1. Bi2Mg2Ba in P-3m1: DFT-PBE volume 34.9 Å³/atom; vs measured: volume = 33.63 Å³/atom (diffraction)
2. SnHf3O8 in I-42m: SevenNet-l3i5 (machine-learned potential) volume 11.5 Å³/atom
3. Ni4MnLi3O8 in C2/m: PBE+U volume 9.0 Å³/atom
4. LaCu2AlO4 in C2/m, at 5 GPa: DFT-PBEsol volume 13.1 Å³/atom